First-principles data

Calculations on iron disilicide (001) (P4/mmm) (10.2 Å thin film) with PBEsol yield a work function of 5.51 eV. Experiment gives FeSi2 (Cmce) a work function of 4.7 eV (film, ultraviolet photoelectron spectroscopy).
With PBEsol, we obtain for a neutral Cu-on-Ag antisite defect (next to 6 Ag and 6 Cu) in Ag5Cu4 (P31m) (in the silver-rich limit, using a cell of 27 atoms) a formation energy of -0.14 eV.
With PBEsol, we obtain for the (10-11) surface of Mn (R-3m) (10.6 Å film) (remark: doubtful) a magnetic moment of 0.07 μB per atom.
With PBEsol, we obtain for SrCuAuSn2 (P1) a volume of 23.3 Å³ per atom.
With r²SCAN, we obtain for an In atom occupying a Ge lattice site in YGe (Pnma) (substitution level 1/16) a lattice constant a of 8.004 Å, a lattice constant b of 3.965 Å, a lattice constant c of 5.805 Å, a mean distance from the doped site to its 9 nearest neighbours of 3.030 Å and a change in volume per atom of 1.458 %.
Calculations on BaBi3 (111) (Pm-3m) (11.7 Å thin film) with r2SCAN+rVV10 yield a work function of 3.20 eV.
Calculations on CsLiCd3O4 (010) (Cm) (7.5 Å thin film) with TM yield an ionization energy of 4.62 eV.
Calculations on Bi7SbP6Se2 (Cm) with HSE06 yield a density of states within about 0.4 eV of the Fermi level of 0.289 states/eV per atom and an energy of mixing from Bi4P3Se and Sb4P3Se in the Pm structure of 1.402 meV/atom.
With r2SCAN+D3(BJ), we obtain for a 2D slab of Bi2Sb4SeTe8 (C2/m) (N = 2 layers) an electron effective mass of 0.11 electron masses.
With r²SCAN, we obtain for a Ti atom occupying a Zr lattice site (next to 4 Hf, 4 Zn and 4 Zr) in HfZr4Zn3 (P4/mmm) (substitution level 1/16) a lattice constant a of 3.266 Å, a lattice constant c of 14.52 Å, a mean distance from the doped site to its 12 nearest neighbours of 3.023 Å and a change in volume per atom of -1.078 %.
Calculations on hexagonal tantalum heminitride (11-20) (P-31m) (7.9 Å thin film) with PBEsol yield a surface energy of 3.48 J/m².
Calculations on a (10-10) film of YRhZn (about 12 Å thick (on the ordered crystal's own axes), with Co for the outermost Rh) with r²SCAN yield a work function of 3.02 eV.
Calculations on the neutral Se vacancy in Cr2S3Se (P3m1) (cell size N_atoms = 24) with SCAN+rVV10 (remark: doubtful) yield a largest spin moment on one atom of 2.230 μB.
With HSE06, we obtain for HfV2Ga4 (101) (I4/mmm) (4.0 Å thin film) a calculated band gap of 0.00 eV. As measured, bulk HfV2Ga4 (I4/mmm) has a band gap of 0 eV (a metal, no gap).
Calculations on Mg3Sc3CuGe2 (10-10) (P-62m) (18.1 Å thin film) with vdW-DF-C09 yield a work function of 2.87 eV.
With PET-OMat-S (machine-learned potential), we obtain for Ag substituting for Ga in Pt5GaP (P4/mmm) (1 in 4) a substitution energy of 1.67 eV.
Calculations on a Te atom occupying a Br lattice site in caesium hexafluorobromate (R-3m) (substitution level 1/4) with PBEsol yield a net spin moment of the cell of 1 μB and a largest spin moment on one atom of 0.222 μB.
With r2SCAN+rVV10, we obtain for the (010) surface of Cr5Fe3 (Cmmm) (3.9 Å film) (remark: doubtful: the cells may be in different spin or electronic states, so their differences needn't come from the stated change) a magnetic moment of 1.00 μB per atom.
With HISS, we obtain for NaLiZnO2 (100) (C2/m) (10.5 Å thin film) (remark: doubtful: it includes the strain energy of another functional's geometry) a surface energy of 0.51 J/m².
With HISS, we obtain for the (10-10) surface of Nb3W2Mo4 (P-3m1) (15.5 Å film) a density of states within about 0.2 eV of the Fermi level of 0.484 states/eV per atom.
Calculations on a Cd atom occupying a Cu lattice site in PtCu3 (Pm-3m) (substitution level 1/24) with LDA yield a density of states within about 0.4 eV of the Fermi level of 0.428 states/eV per atom.
Calculations on Mg2ZnO3 (Cmmm) with LDA yield a calculated band gap of 2.17 eV.
Calculations on a W atom occupying a Sn lattice site (next to 6 Te) in ZrSnS2Te2 (P3m1) (substitution level 1/8) with r2SCAN+rVV10 yield a lattice constant a of 3.830 Å, a lattice constant c of 25.62 Å, a mean distance from the doped site to its 6 nearest neighbours of 2.719 Å and a change in volume per atom of -0.642 %.
Calculations on the (11-20) surface of MgZnS2 (P3m1) (5.8 Å film) with r²SCAN yield a calculated smallest direct gap of 3.581 eV.
With r²SCAN, we obtain for ScCuIn (10-10) (P-62m) (6.3 Å thin film) a density of states within about 0.2 eV of the Fermi level of 0.828 states/eV per atom.
Calculations on the (100) surface of FrLiZnPo2 (I-4m2) (9.1 Å film) with HISS yield a calculated smallest direct gap of 1.792 eV.
With DSH, we obtain for ilmenite CdTiO3 (R-3) an onset of strong absorption (10 per μm) of 5.812 eV, a reflectance at 589 nm of 12.62 %, a refractive index at 589 nm of 2.102, an extinction coefficient at 589 nm of 0.000, a refractive index at 193 nm of 3.361 and an extinction coefficient at 193 nm of 1.122.
With r²SCAN, we obtain for the neutral In vacancy (site 1 of 5) in Ba2AgIn7 (P-4m2) (cell size N_atoms = 30) a mean outward shift of the defect site's first shell of neighbours of -0.459 Å and a largest shift of a host atom of 0.481 Å.
With BEEF-vdW, we obtain for GaBi3 (Pm-3m) a volume of 30.8 Å³ per atom.
With r2SCAN+D3(BJ), we obtain for Zr2NbTe6 (C2/m) a mean spacing of the layers of 7.005 Å.
With HSE06, we obtain for Ag2Ga2Se3Po (C2) a lattice constant a of 12.84 Å, a lattice constant b of 6.075 Å and a lattice constant c of 6.278 Å.
With r2SCAN+D3(BJ)-ATM+SOC, we obtain for a 2D slab of SnZnS2 (Cm) (N = 3 layers) a hole mass (harmonic mean over directions) of 1.555 m_e.